compound  symmetry  system  method  remark  result  experimental value
SrBiO3  R3  -  r²SCAN  -  highest Γ-point phonon frequency of the simulation cell 585.3 cm^-1  -
Cs3KS2  P-4m2  -  PBEsol  without LO-TO splitting  highest Γ-point phonon frequency 177 cm^-1  -
RuAl<sub>2</sub>  Fddd  -0.75% strain applied along the [010] axis  mBEEF  -  mean atomic volume 13.5 A^3/atom  -
Ba2OsO6  P-3m1  -  LDA  -  formation energy per atom -2.31 eV per atom  -
GaAl<sub>4</sub>N<sub>5</sub>  Imm2  -  PBEsol  -  formation energy per atom -1.28 eV per atom  -
Mg<sub>4</sub>PdCu  I422  -  HSE06  -  formation energy per atom -0.38 eV per atom  -
Cs<sub>2</sub>AuBr  Fm-3m  -  vdW-DF-cx  without LO-TO splitting  highest Γ-point phonon frequency 89 cm^-1  -
4H-SnS2  P63mc  +1.8% shear strain between [0001] and [1-100]  LDA  -  wavenumber of the lowest-lying optical phonon at the Brillouin zone centre (negative if imaginary) 31.58 cm^-1  -
K<sub>2</sub>LuGaO<sub>4</sub>  P2/m  -  r²SCAN  -  mean atomic volume 13.7 A^3/atom  -
Sc<sub>3</sub>AsS<sub>2</sub>  P-3m1  -  PET-OMat-S (machine-learned potential)  -  formation energy per atom -1.71 eV per atom  -
NbRu2Ni  P4/mmm  -  PBEsol  -  elastic stiffness constant C<sub>13</sub> 226.7 GPa; elastic stiffness constant C<sub>33</sub> 376.3 GPa; elastic stiffness constant C<sub>44</sub> 184.2 GPa; isotropic Poisson ratio (VRH) 0.287; aggregate compressional wave velocity V<sub>P</sub> 6.492 km s⁻¹; isotropic aggregate V<sub>S</sub> 3.549 km s⁻¹  -
Li<sub>2</sub>Be<sub>2</sub>PAs  P4mm  -  AK13  -  calculated electronic band gap 2.03 eV  -
Na2LaBiS4  P2/m  +0.5% uniaxial strain along [100]  r²SCAN  without LO-TO splitting  highest Γ-point phonon frequency 264 cm^-1  -
TaNi5  Cmmm  -2.25% biaxial strain in the (001) plane  r²SCAN  -  maximum first-shell bond length around tantalum 2.565 Å; (001) out-of-plane strain 2.630 %  -
ScAl<sub>4</sub>P<sub>5</sub>  I-4  -  r²SCAN  -  wavenumber of the lowest-lying optical phonon at the Brillouin zone centre (negative if imaginary) 138.2 cm^-1  -
La<sub>3</sub>SbAs<sub>2</sub>  Immm  -  HSE06  -  wavenumber of the lowest-lying optical phonon at the Brillouin zone centre (negative if imaginary) 77.00 cm^-1  -
NbTa<sub>7</sub>  P4/mmm  -  r²SCAN  -  mass density 15.64 g/cm^3; mean NN distance 2.861 Å; a-axis lattice constant 4.680 Å; lattice parameter c 6.589 Å; mean Nb-site bond distance (CN = 8) 2.860 Å  -
CaMg<sub>2</sub>Sb<sub>2</sub>  P-3m1  +1% (0001) biaxial strain  PET-OMat-S (machine-learned potential)  -  κ<sub>l</sub>,avg (300 K) 3.942 W/mK; lattice contribution to the thermal conductivity normal to the c axis at 300 K 4.020 W/mK; phonon thermal conductivity along the c-axis at 300 K 3.786 W/mK; orientation-averaged phonon thermal conductivity at 300 K for isotopically pure material 3.980 W/mK  unstrained CaMg2Sb2 (P-3m1): thermal conductivity = 4.55 W/(m K) (polycrystal, 295 K, laser flash)
NaZnSO<sub>4</sub>F  C2/c  -  PBEsol+D3  -  formation energy per atom -1.91 eV per atom  -
Sc2CrN3  I4/mmm  -  r²SCAN  not the ground state  mean atomic volume 10.6 A^3/atom  -
In<sub>2</sub>AlP<sub>2</sub>As  I-4m2  pressurized to 3 GPa  DD-RSH-CAM  -  calculated electronic band gap 1.87 eV  -
K6OSI2  Fm-3m  -  MACE-MPA-0 (machine-learned potential)  -  wavenumber of the lowest-lying optical phonon at the Brillouin zone centre (negative if imaginary) -43.80 cm^-1  -
TiAl<sub>7</sub>  P2/m  -  LDA  -  mean atomic volume 15.8 A^3/atom  -
CdHg<sub>3</sub>ZnS<sub>5</sub>  R3m  pressurized to 0.5 GPa  r2SCAN+D3(BJ)  -  mean atomic volume 24.0 A^3/atom  -
BClBrI  P2<sub>1</sub>/m  -  HSE06+D3  -  shortest B–neighbor distance in the first coordination shell 1.728 Å; maximum first-shell bond length around boron 2.113 Å  -
CsSnFBr<sub>2</sub>  P2<sub>1</sub>/m  -  r2SCAN+SOC  -  mean atomic volume 31.9 A^3/atom  -
MgSc<sub>2</sub>Pd<sub>3</sub>  P4/mmm  pressurized to 2.5 GPa  AM05  -  mean atomic volume 16.5 A^3/atom  -
HgCN<sub>2</sub>  P2<sub>1</sub>/c  -2.4% strain applied along the [001] axis  r2SCAN+rVV10  -  strain energy 0.652 meV/atom; axial stress under uniaxial loading (tensile positive) -0.579 GPa  -
PoSe<sub>2</sub>  C2/m  -  r2SCAN+rVV10  -  mean atomic volume 29.2 A^3/atom  -
NaBaOH  P4/nmm  -  PBEsol  -  mean atomic volume 16.8 A^3/atom  -
In<sub>5</sub>P<sub>2</sub>As<sub>3</sub>  Cm  -  PET-OMAD-S (machine-learned potential)  without LO-TO splitting  highest Γ-point phonon frequency 315 cm^-1  -
CsRbLi<sub>2</sub>S<sub>2</sub>  P4mm  -  HSE06  -  calculated electronic band gap 3.73 eV  -